How well do first-principles methods describe L10 PdHg?

Formation energy: expt.: -11.3 kcal/mol, or -0.245 eV/atom (formation enthalpy) | calculated: PET-OMat-S (machine-learned potential) -0.165 eV/atom; DFT-PBE -0.182 eV/atom; DFT-r2SCAN -0.225 eV/atom; DFT (LDA) -0.268 eV/atom; DFT-PBEsol -0.231 eV/atom; MACE-MPA-0 (machine-learned potential) -0.17 eV/atom; r2SCAN+rVV10 -0.261 eV/atom; PET-OMAD-S (machine-learned potential) -0.265 eV/atom
Lattice constant c: expt.: 3.697 Å (296 K, powder XRD) | calculated: DFT-PBEsol 3.734 Å; DFT-r2SCAN 3.781 Å; DFT (LDA) 3.7 Å; DFT-PBE 3.813 Å
Density: expt.: 15.09 g/cm³ (potarite, tetragonal, from X-ray cell) | calculated: DFT-r2SCAN 14.57 g/cm³; r2SCAN+rVV10 14.85 g/cm³; DFT (LDA) 15.45 g/cm³; DFT-PBE 14.06 g/cm³; DFT-PBEsol 14.93 g/cm³
Lattice constant a: expt.: 3.026 Å (X-ray diffraction); 3.02 Å (potarite, tetragonal); 3.03 Å (diffraction) | calculated: DFT-PBE 3.083 Å; DFT-r2SCAN 3.056 Å; DFT-PBEsol 3.023 Å; DFT (LDA) 2.987 Å
Volume: expt.: 16.95 Å³/atom (diffraction); 16.91 Å³/atom (diffraction); 16.95 Å³/atom (diffraction) | calculated: PET-OMat-S (machine-learned potential) 18.1 Å³/atom; r2SCAN+rVV10 17.17 Å³/atom; DFT-PBE 18.13 Å³/atom; SevenNet-0 (machine-learned potential) 18.25 Å³/atom; MACE-MPA-0 (machine-learned potential) 18.04 Å³/atom; DFT-PBEsol 17.07 Å³/atom; mBEEF 17.4 Å³/atom; PET-OMAD-S (machine-learned potential) 16.91 Å³/atom; DFT-r2SCAN 17.53 Å³/atom; AM05 16.8 Å³/atom; WC 17.16 Å³/atom; DFT (LDA) 16.44 Å³/atom